Calculated properties

At the HSE level, InMgZr$_2$ (Pmmm, orthorhombic) shows a calculated energy gap of 0.00 eV. At the GGA-PBEsol level, CdO$_4$V$_2$ (Fd-3m, cubic) (remark: not the ground state) shows an atomic volume of 11.5 Å^3/atom. Measurements on it find a volume of 11.74 Å³/atom (diffraction). According to PBE0, Ag$_3$F$_7$Sn (Cm, monoclinic) has a calculated smallest direct gap of 3.520 eV. According to r²SCAN, F$_6$FeGe (R-3, rhombohedral) (remark: doubtful: the run may have ended in a false, metastable or unconverged electronic or spin state) has a wavenumber of the lowest-lying optical phonon at the Brillouin zone centre (negative if imaginary) of -582.5 cm-1. According to GGA-PBEsol, K$_2$Pb$_2$Se$_4$Sr (C2/m, monoclinic) (remark: without LO-TO splitting) has a highest phonon wavenumber at q = 0 (without LO–TO splitting) of 177 cm-1. At the PET-MAD-S 1.6+D3(BJ) (machine-learned potential) level, S$_4$Se$_2$Sn$_3$ (C2/m, monoclinic) (ε_[010] = -3%, uniaxial) (remark: without LO-TO splitting) shows a highest phonon wavenumber at q = 0 (without LO–TO splitting) of 340 cm-1. According to MACE-MPA-0 (machine-learned potential), nickel digermanide (Fm-3m, cubic) has an atomic volume of 16.1 Å^3/atom. At the r2SCAN+D3(BJ) level, F$_6$LiRu (P312, trigonal) ((11-20) plane strained biaxially by +3%, remaining dimensions unchanged) shows a net magnetization of 0.38 μB/atom. According to HSE, B$_2$NP (P-4m2, tetragonal) (ε_[001] = +1%, uniaxial) has a calculated smallest direct gap of 1.494 eV. At the AM05 level, Se$_3$Sn$_2$TeZn$_2$ (Cm, monoclinic) shows an atomic volume of 26.8 Å^3/atom. According to GGA-PBEsol, GaTlF6 (R-3) has a static relative permittivity of 7.9. At the GGA-PBEsol level, GaIrLa$_2$Sb (P4/mmm, tetragonal) shows a wavenumber of the lowest-lying optical phonon at the Brillouin zone centre (negative if imaginary) of 40.65 cm-1. According to GFN1-xTB (tight binding), Pb$_3$Se$_4$Sn (R-3m, rhombohedral) (-2% (0001) biaxial strain) (remark: without LO-TO splitting) has a highest phonon wavenumber at q = 0 (without LO–TO splitting) of 206 cm-1. According to GGA-PBEsol, CdSSe$_2$TeZn$_3$ (Amm2, orthorhombic) has a G$_{VRH}$ of 22.37 GPa, an isotropic Young's modulus in the Voigt–Reuss–Hill (VRH) scheme of 59.32 GPa, a highest zone-center phonon frequency of the computed cell of 262.1 cm-1, a formation energy referenced to the Amm2 phases of CdZn$_3$S$_2$Se$_2$ and CdZn$_3$Te$_2$Se$_2$ of 51.38 meV atom⁻¹, a ν$_{VRH}$ of 0.326 and a v$_L$ (polycrystal) of 4.022 km/s. At the GGA-PBEsol level, Al$_4$Pt$_2$Ru (R-3m, rhombohedral) (ε_[0001] = +2%, uniaxial) shows a density of electronic states g(E) within roughly 0.2 eV on either side of the Fermi level of 0.257 states/eV per atom, a strain energy E$_s$ of 4.157 meV atom⁻¹ and a tension-positive uniaxial stress of 4.372 GPa. At the DFT-LDA level, AuHf$_2$Pt (Cmmm, orthorhombic) shows a density of electronic states g(E) within roughly 0.2 eV on either side of the Fermi level of 0.887 states/eV per atom and a mean Fermi velocity ⟨v$_F$⟩ of 4.523 10⁵ m/s. According to GGA-PBEsol, CaMgSe$_2$ (Cmcm, orthorhombic) (remark: doubtful) has a hole effective mass (harmonic mean over directions) of 0.370 m_e. At the DFT-LDA level, BiGe$_2$SbSe$_5$ (R3m, rhombohedral) shows a wavenumber of the lowest-lying optical phonon at the Brillouin zone centre (negative if imaginary) of 30.41 cm-1. According to GGA-PBEsol, In5Ga2As7 (R3m) (remark: without LO-TO splitting) has a highest phonon wavenumber at q = 0 (without LO–TO splitting) of 250 cm-1. At the HSE level, RhSi$_2$V$_2$ (P4/mbm, tetragonal) (same cell size and shape as Ti$_2$RhSi$_2$) shows a density of electronic states g(E) within roughly 0.2 eV on either side of the Fermi level of 0.188 states/eV per atom, a spin polarization near E$_F$ of -52.67 % and a maximum spin magnetic moment on a single atom of 1.530 μ_B. At the r2SCAN+rVV10 level, GeSe (Pmn21) shows an atomic volume of 23.0 Å^3/atom. As measured, GeSe (Pnma) has a volume of 22.57 Å³/atom (diffraction). At the DD-PBE0 level, O$_9$Se$_4$ (R-3, rhombohedral) shows a calculated smallest direct gap of 3.272 eV. At the r²SCAN level, GdHO (P4/nmm, tetragonal) (remark: without LO-TO splitting) shows a highest phonon wavenumber at q = 0 (without LO–TO splitting) of 1224 cm-1. According to r²SCAN, GaO$_3$Sn (P-31m, trigonal) has a hole effective mass (harmonic mean over directions) of 0.745 m_e.